Simulation summary

compound & space group & case & functional & remark & result & lab value \\
\hline
GeSi$_{3}$ & R3m & - & DFT-LDA & - & calculated band gap 0.40 eV & - \\
RbTiSSe & Pmm2 & - & DFT-LDA & - & net moment 0.22 μB per atom & - \\
PtNiSi$_{2}$ (platinum nickel silicide) & Pmc2$_{1}$ & - & r²SCAN & - & density of states within about 0.2 eV of the Fermi level 0.227 states/eV per atom & - \\
Sr$_{2}$GaTaO$_{6}$ (strontium gallium tantalum oxide) & I4/m & biaxial ε$_{∥}$ = -1%, (001) plane & GGA-PBE & - & volume 12.5 Å³ per atom & unstrained Sr2GaTaO6 (I4/m): volume 12.27 Å³/atom (298 K, diffraction) \\
ZrGe$_{2}$SiO$_{8}$ & P3m1 & - & MACE-MPA-0+D3(BJ) (machine-learned potential) & - & volume 22.6 Å³ per atom & - \\
monoclinic Al4TeSeS2 & No. 6 & - & PBEsol+SOC & doubtful: it includes the strain energy of another functional's geometry & energy of formation -0.58 eV per atom & - \\
SnSi$_{2}$O$_{6}$ & C222 & lattice parameters set to GeSi$_{2}$O$_{6}$ values & DFT-LDA & - & mean distance to the nearest neighbour 1.627 Å; mean distance from the Sn site to its 4 nearest neighbours 1.909 Å & - \\
Mg$_{2}$SSe & P3m1 & - & GW (G0W0@LDA) & - & calculated smallest direct gap 3.922 eV & - \\